Calculated properties

| formula | space group | theory | remark | result | lab value |
|---|---|---|---|---|---|
| MgAlCrS₄ | Imma | HSE06 | - | calculated minimum direct energy gap 3.04 eV; mass per unit volume 2.93 g/cm3; ΔE vs. competing phases 3 meV per atom | - |
| Ag₂HgSnSe₃S | Cm | HSE06+D3 | - | calculated minimum direct energy gap 0.61 eV; calculated band gap with SOC 0.56 eV; mass per unit volume 6.41 g/cm3; ΔE vs. competing phases 24 meV per atom | - |
| BaCu2SnS4 | P3121 | HSE06 | - | calculated minimum direct energy gap 1.64 eV; calculated band gap with SOC 1.63 eV | band gap 1.88 eV (UV-vis diffuse reflectance), band gap 1.96 eV (powder, 295 K, diffuse reflectance) |
| Ba3In2O6 | I4/mmm | HSE06 | - | calculated minimum direct energy gap 2.84 eV | - |
| Ag₃TaSe₂S₂ | C2 | HSE06 | - | calculated minimum direct energy gap 1.95 eV; calculated band gap with SOC 1.67 eV | - |
| Sr3Ga2N4 | Pnna | HSE06 | - | calculated minimum direct energy gap 2.78 eV; calculated band gap with SOC 2.78 eV; mass per unit volume 5.25 g/cm3; ΔE vs. competing phases -11 meV per atom | density 5.204 g/cm³ (orthorhombic, X-ray density) |
| ZnBeTe2 | I-42d | HSE06 | - | calculated minimum direct energy gap 2.84 eV; calculated band gap with SOC 2.46 eV; mass per unit volume 5.38 g/cm3; ΔE vs. competing phases 11 meV per atom | - |
| AlC₄N₂H₄Br₃ | C2/c | HSE06 | - | calculated minimum direct energy gap 3.67 eV; calculated band gap with SOC 3.59 eV | - |
| PbSnTe₂ | R-3m | HSE06 | - | calculated minimum direct energy gap 0.66 eV; calculated band gap with SOC 0.06 eV | - |
| Cu₂ZnGeTe₂S₂ | C2 | HSE06 | - | calculated minimum direct energy gap 1.10 eV; calculated band gap with SOC 0.97 eV; mass per unit volume 5.27 g/cm3; ΔE vs. competing phases 66 meV per atom | - |
| CaMgP₂Se₆ | R3 | HSE06+D3 | - | calculated minimum direct energy gap 3.08 eV; calculated band gap with SOC 3.03 eV; mass per unit volume 4.17 g/cm3; ΔE vs. competing phases 36 meV per atom | - |
| Ag₂InBS₄ | I-4 | HSEsol | - | calculated minimum direct energy gap 2.40 eV; calculated band gap with SOC 2.13 eV; mass per unit volume 4.98 g/cm3; ΔE vs. competing phases 12 meV per atom | - |
| CuInTeS | I2₁2₁2₁ | HSE06 | - | calculated minimum direct energy gap 0.78 eV | - |
| NaBiO2 | C2/c | HSE06 | - | calculated minimum direct energy gap 1.88 eV | - |
| RbC₄O₃N₂H₄Br | P2₁/c | HSE06 | - | calculated minimum direct energy gap 4.43 eV | - |
| In(OH)3 | R-3 | HSE06 | - | calculated minimum direct energy gap 4.75 eV; calculated band gap with SOC 4.63 eV | In(OH)3 (Im-3): band gap 5.15 eV; In(OH)3 (cubic, Im-3): band gap 4.99 eV (powder, UV-vis diffuse reflectance) |
| LaNiB₃O₇ | Cmme | HSE06 | - | calculated minimum direct energy gap 5.16 eV; calculated band gap with SOC 5.08 eV | - |
| cristobalite-type boron arsenate | - | HSE06 | - | calculated minimum direct energy gap 7.28 eV | - |
| PmAg₃Te₃ | R-3 | HSE06 | 4f levels left out | calculated minimum direct energy gap 1.78 eV; calculated band gap with SOC 1.49 eV | - |
| Cu₂MgGeTe₄ | I-42m | HSEsol | - | calculated minimum direct energy gap 1.03 eV; calculated band gap with SOC 0.75 eV; mass per unit volume 5.50 g/cm3; ΔE vs. competing phases 6 meV per atom | - |
| calcium lanthanum sulfide | I-42d | HSE06 | - | calculated minimum direct energy gap 3.06 eV; calculated band gap with SOC 3.00 eV | CaLa2S4 (Th3P4 type, I-43d): band gap 2.7 eV (powder) |
| Sr₄Sb₂Te | I-42d | HSE06 | - | calculated minimum direct energy gap 2.00 eV; calculated band gap with SOC 1.79 eV; mass per unit volume 4.80 g/cm3; ΔE vs. competing phases -23 meV per atom | - |
| thallium pentasulfide | P2₁2₁2₁ | HSE06 | - | calculated minimum direct energy gap 2.55 eV; calculated band gap with SOC 2.29 eV | Tl2S5 (phase not stated): band gap 1.5 eV |
| potassium niobate | Pm-3m | r2SCANh | - | calculated minimum direct energy gap 3.41 eV; mass per unit volume 4.73 g/cm3 | density 4.634 g/cm³ (cubic perovskite, calculated from crystal structure) |